Calculated properties

Pb7S2Se2SnTe4 in I4mm by DFT (PBEsol) => density 7.943 g/cm³, mean distance to the nearest neighbour 2.984 Å, lattice constant a 6.234 Å, lattice constant c 24.76 Å, mean distance from Pb to its 6 nearest neighbours 3.115 Å, mean distance from Sn to its 6 nearest neighbours 3.097 Å
Ir4La4Pd3Zn in P2/m by r2SCAN meta-GGA => density 12.27 g/cm³, mean distance to the nearest neighbour 2.798 Å, lattice constant a 5.337 Å, lattice constant b 5.593 Å, lattice constant c 7.761 Å, β of the conventional cell 93.03 °
Ba2Sr4Te5S in P-1 by HSE06 hybrid DFT => density 4.734 g/cm³, mean distance to the nearest neighbour 3.249 Å, lattice constant a 8.219 Å, lattice constant b 8.219 Å, lattice constant c 8.238 Å, mean distance from S to its 6 nearest neighbours 3.216 Å
As3NZr4 in Pm-3m by r2SCAN meta-GGA => density 6.769 g/cm³, mean distance to the nearest neighbour 2.645 Å, lattice constant a 5.291 Å, mean distance from N to its 6 nearest neighbours 2.645 Å, mean distance from As to its 6 nearest neighbours 2.645 Å
BaSr3TiCoO8 in Amm2 by DFT (PBEsol) => density 5.712 g/cm³, mean distance to the nearest neighbour 2.095 Å, lattice constant a 5.411 Å, lattice constant b 5.398 Å, lattice constant c 12.64 Å, mean distance from Sr to its 9 nearest neighbours 2.648 Å
FeHf2Zr in Cmc21 by r2SCAN meta-GGA => density 10.84 g/cm³, mean distance to the nearest neighbour 2.559 Å, lattice constant a 3.214 Å, lattice constant c 8.883 Å, mean distance from Zr to its 2 nearest neighbours 2.553 Å, mean distance from Hf to its 2 nearest neighbours 2.569 Å
ordered BaIn1.5Ga0.5O4 in R-3m by r2SCAN meta-GGA => density 6.305 g/cm³, mean distance to the nearest neighbour 2.166 Å, lattice constant a 6.837 Å, lattice constant c 15.94 Å, mean distance from In to its 6 nearest neighbours 2.227 Å, mean distance from Ga to its 6 nearest neighbours 2.066 Å
BaCd3Pb2Sr2Te8 in C2/m by r2SCAN meta-GGA => density 6.303 g/cm³, mean distance to the nearest neighbour 3.184 Å, lattice constant a 15.88 Å, lattice constant b 9.209 Å, lattice constant c 9.184 Å, β of the conventional cell 125.1 °
CdSe2Sn in R3m by HSE06+D3 => density 5.247 g/cm³, mean distance to the nearest neighbour 2.654 Å, mean distance from Cd to its 4 nearest neighbours 2.654 Å
AlGa5P2As4 in C2/m by r2SCAN meta-GGA => density 5.623 g/cm³, mean distance to the nearest neighbour 2.577 Å, lattice constant a 6.394 Å, lattice constant b 11.27 Å, lattice constant c 6.429 Å, β of the conventional cell 110.0 °
CsNa2S2Se2Ta in Fmm2 by DFT (PBEsol) => density 4.077 g/cm³, mean distance to the nearest neighbour 2.584 Å, lattice constant a 9.898 Å, lattice constant b 10.86 Å, lattice constant c 8.819 Å, mean distance from S to its nearest neighbour 2.261 Å
HfZr3Se6 in R3 by r2SCAN meta-GGA => density 6.514 g/cm³, mean distance to the nearest neighbour 2.711 Å, lattice constant a 6.530 Å, lattice constant c 19.18 Å, mean distance from Hf to its 6 nearest neighbours 2.707 Å, mean distance from Zr to its 6 nearest neighbours 2.722 Å
ordered Mg0.5Cd0.5SnF6 in I4/mmm by r2SCAN meta-GGA => density 3.552 g/cm³, mean distance to the nearest neighbour 1.951 Å, lattice constant a 5.768 Å, lattice constant c 16.93 Å, mean distance from Cd to its 6 nearest neighbours 2.243 Å
Ge2MgNa4Se6 in C2 by HSE06 hybrid DFT => density 3.842 g/cm³, mean distance to the nearest neighbour 2.581 Å, lattice constant a 7.756 Å, lattice constant b 12.01 Å, lattice constant c 7.129 Å, β of the conventional cell 106.7 ° [observed: a = 7.722, b = 11.994, c = 7.096 Å (on the paper's own axes)]
Sc2AlB3N6 in P31m by DFT (PBEsol) => density 3.442 g/cm³, mean distance to the nearest neighbour 1.670 Å, lattice constant a 5.181 Å, lattice constant c 4.843 Å, mean distance from Al to its 4 nearest neighbours 1.831 Å, mean distance from Sc to its 4 nearest neighbours 2.004 Å
ordered Sc2Co3In0.5Ga0.5 in P-3m1 by DFT (PBEsol) => density 6.973 g/cm³, mean distance to the nearest neighbour 2.515 Å, lattice constant a 5.032 Å, lattice constant c 7.798 Å, mean distance from Ga to its 6 nearest neighbours 2.443 Å, mean distance from In to its 6 nearest neighbours 2.549 Å
Cs2BaSrTe2F2 in P4mm by DFT (PBEsol) => density 5.162 g/cm³, mean distance to the nearest neighbour 3.061 Å, lattice constant a 4.871 Å, lattice constant c 10.63 Å, mean distance from Ba to its 4 nearest neighbours 2.674 Å, mean distance from Sr to its 4 nearest neighbours 2.589 Å
Ag2AsSe4Zn in I-4 by r2SCAN meta-GGA => density 5.450 g/cm³, mean distance to the nearest neighbour 2.508 Å, lattice constant a 6.036 Å, lattice constant c 11.24 Å, mean distance from Se to its 4 nearest neighbours 2.557 Å
O8Pb3SrTiV in Amm2 by r2SCAN meta-GGA => density 7.989 g/cm³, mean distance to the nearest neighbour 2.115 Å, lattice constant a 5.523 Å, lattice constant b 5.544 Å, lattice constant c 12.71 Å, mean distance from V to its 6 nearest neighbours 1.935 Å
CoNi2B in P1 by r2SCAN meta-GGA => density 8.484 g/cm³, lattice constant a 4.140 Å, lattice constant b 6.276 Å, lattice constant c 6.310 Å
Zn2Al3InSi2N8 in C2 by HSE06 hybrid DFT => density 4.718 g/cm³, mean distance to the nearest neighbour 1.830 Å, lattice constant a 6.355 Å, lattice constant b 8.611 Å, lattice constant c 6.364 Å, β of the conventional cell 90.03 °
Ru4Co5 in I4/mmm by r2SCAN meta-GGA => density 10.53 g/cm³, lattice constant a 7.802 Å, lattice constant c 3.622 Å, mean distance from Ru to its 12 nearest neighbours 2.598 Å
Bi8O3S9 in P1 by DFT (PBEsol) => density 7.040 g/cm³, mean distance to the nearest neighbour 2.418 Å, lattice constant a 7.032 Å, lattice constant b 8.421 Å, lattice constant c 8.834 Å, mean distance from O to its 3 nearest neighbours 2.249 Å
Co2RuSi3Ti3 in Amm2 by r2SCAN meta-GGA => density 6.229 g/cm³, mean distance to the nearest neighbour 2.408 Å, lattice constant a 3.673 Å, lattice constant b 10.45 Å, lattice constant c 6.208 Å, mean distance from Co to its 12 nearest neighbours 2.641 Å
ordered Zr0.75Ti0.25CoGe in Pm by r2SCAN meta-GGA => density 7.862 g/cm³, mean distance to the nearest neighbour 2.478 Å, lattice constant a 6.471 Å, lattice constant b 3.890 Å, lattice constant c 7.113 Å, β of the conventional cell 90.11 °
Au3BaSr in Amm2 by r2SCAN meta-GGA => density 9.308 g/cm³, mean distance to the nearest neighbour 3.016 Å, lattice constant a 4.696 Å, lattice constant b 4.217 Å, lattice constant c 29.40 Å, mean distance from Ba to its 7 nearest neighbours 3.372 Å
Au2InSb in Pm by DFT (PBEsol) => density 12.26 g/cm³, mean distance to the nearest neighbour 2.797 Å, mean distance from Sb to its 6 nearest neighbours 2.871 Å, mean distance from In to its 6 nearest neighbours 2.870 Å
Al5AsSe3Te in Imm2 by DFT (PBEsol) => density 4.723 g/cm³, mean distance to the nearest neighbour 2.642 Å, lattice constant a 3.825 Å, lattice constant b 5.431 Å, lattice constant c 19.45 Å, mean distance from Se to its 6 nearest neighbours 2.727 Å
Cl2O3Te2 in P-1 by HSE06+D3 => density 4.174 g/cm³, mean distance to the nearest neighbour 2.032 Å, lattice constant a 5.757 Å, lattice constant b 6.848 Å, lattice constant c 8.287 Å, mean distance from Cl to its nearest neighbour 2.403 Å
La2PSe in C2/c by r2SCAN meta-GGA => density 5.714 g/cm³, mean distance to the nearest neighbour 2.990 Å, lattice constant a 8.621 Å, lattice constant b 17.17 Å, lattice constant c 7.437 Å, β of the conventional cell 125.0 °
Ge4Bi3SbS4Te6 in Cm by rev-vdW-DF2 => density 6.277 g/cm³, mean distance to the nearest neighbour 2.821 Å, lattice constant a 34.60 Å, lattice constant b 4.136 Å, lattice constant c 7.163 Å, β of the conventional cell 93.90 °
ordered WSnTe0.5S3.5 in P1 by rVV10 => density 5.689 g/cm³, mean distance to the nearest neighbour 2.500 Å, lattice constant a 6.414 Å, lattice constant b 6.799 Å, lattice constant c 7.507 Å, mean distance from Te to its nearest neighbour 2.841 Å